- cubic CsRbTiCl6 (space group F-43m): SevenNet-l3i5 (machine-learned potential) (remark: without LO-TO splitting) highest-frequency Γ mode without LO–TO splitting 313 cm⁻¹
- trigonal MgHg2PAs (space group P3m1): DFT (LDA) (remark: without LO-TO splitting) highest-frequency Γ mode without LO–TO splitting 210 cm⁻¹
- WTa3Se6Te2 (space group P3m1): DFT-PBE (remark: doubtful) D(E) averaged from about 0.4 eV below to about 0.4 eV above EF 0.566 states/eV per atom
- orthorhombic NbVNi (space group Amm2): DFT-PBE formation enthalpy -0.18 eV atom⁻¹
- orthorhombic W2MoVS8 (space group Pmm2), (010)-plane biaxial strain: -1%: PBE+D3(BJ) longest V bond length in the first coordination shell 2.359 angstrom, strain along the (010) plane normal 0.331 %
- monoclinic ordered Si0.5Ge0.5 (space group Cm), under 1.5 GPa pressure: DFT-PBE atomic volume 21.6 Å3/atom
- c-HfO2: GW (G0W0 from LDA) calculated band gap 5.71 eV [expt.: HfO2 (phase not stated): band gap = 6.0 eV (gate oxide)]
- orthorhombic ordered Ba0.5Sr0.5TiO3 (space group Amm2): SevenNet-0+D3(BJ) (machine-learned potential) formation enthalpy -3.25 eV atom⁻¹
- orthorhombic Si2N2O (space group Cmc21): HSE06@PBE calculated band gap 6.60 eV
- cubic K2NaAlF6 (space group Fm-3m), (111)-plane biaxial strain: +1%: DFT-r2SCAN conduction-band effective mass 0.54 m0
- trigonal La3AlO6 (space group P3m1): HSE06@PBE calculated band gap 3.81 eV
- hexagonal WO3 (space group P6/mmm): DFT-r2SCAN formation enthalpy -2.27 eV atom⁻¹ [expt.: WO3 (monoclinic, P21/c): formation enthalpy = -842.7 kJ/mol (298 K)]
- Hg2SeTe (space group P2): DFT-PBEsol ρ_calc 9.140 g/cm³, mean nearest-neighbor separation 2.640 angstrom, cell length a 7.647 angstrom, cell parameter along the b axis 4.384 angstrom, unit-cell parameter c 9.881 angstrom, conventional unit-cell parameter β 90.24 deg
- orthorhombic ordered RbAuI1.5Cl1.5 (space group Fmm2): DFT-PBEsol calculated band gap 0.56 eV
- orthorhombic SiSe2: PBE+D3(BJ) conduction-band effective mass 0.58 m0
- hexagonal BN (space group P-6m2), under 1 GPa pressure: rev-vdW-DF2 cell length a 2.508 angstrom, unit-cell parameter c 6.324 angstrom, ρ_calc 2.392 g/cm³, mean nearest-neighbor separation 1.448 angstrom, min. B–1NN distance 1.448 angstrom, longest B bond length in the first coordination shell 1.448 angstrom [expt.: BN (cubic (β), F-43m) at ambient pressure: density = 3.48 g/cm³; BN (α, hexagonal, P-6m2) at ambient pressure: a = 2.504, c = 6.661 Å]
- orthorhombic Cr2AsBr2I (space group Pmm2): DFT (LDA) min. optical phonon freq. at Γ (imag. as negative) 34.75 cm⁻¹
- hexagonal ordered CuIn0.5Al0.5O2 (space group P-6m2), +1% uniaxial strain parallel to [0001]: DFT-PBEsol atomic volume 11.8 Å3/atom
- monoclinic ordered Sn0.5Ge0.5Te (space group Cm): DFT (LDA) formation enthalpy -0.17 eV atom⁻¹
- CoNi2GeSi2 (space group Pm): vdW-DF-cx atomic volume 11.9 Å3/atom
- WMn3Zn4 (space group P4/mmm): DFT-PBEsol formation enthalpy 0.22 eV atom⁻¹
- trigonal Zn3In2S6 (space group P3m1): DFT (LDA) calculated band gap 0.18 eV [expt.: band gap = 2.8 eV (optical absorption)]
- orthorhombic ordered YSc1.5AlIn0.5N4 (space group Pmm2): DFT-PBE calculated band gap 0.74 eV
- tetragonal BaAl2HfO6 (space group P4/mmm): DFT-HSE06 calculated direct gap Eg,dir 3.989 eV